Simulation summary

| Formula | Space group | System | Theory | Remark | Result | measured |
|---|---|---|---|---|---|---|
| cubic strontium disilicide | - | under biaxial strain of +1.5% in the (001) plane | SevenNet-0 (machine-learned potential) | - | volume 24 Å³/atom | unstrained SrSi2 (P4332): volume 23.26 Å³/atom (diffraction) |
| cubic BaSrRuHfO6 | F-43m, #216 | - | MACE-MPA-0 (machine-learned potential) | - | shear modulus (Hill average) 80.32 GPa; Young's modulus (Hill average) 207.7 GPa | - |
| AlSb (aluminium antimonide) | - | ultrathin sheet | DFT (PBEsol) | - | lowest optical phonon at the zone centre (negative if imaginary) -27.42 cm⁻¹ | - |
| orthorhombic Pb4S2SeTe | Cmmm, #65 | - | DFT (PBE) | doubtful: the gap is so narrow that the bands may be crossed or inverted | calculated smallest direct gap 0.129 eV | - |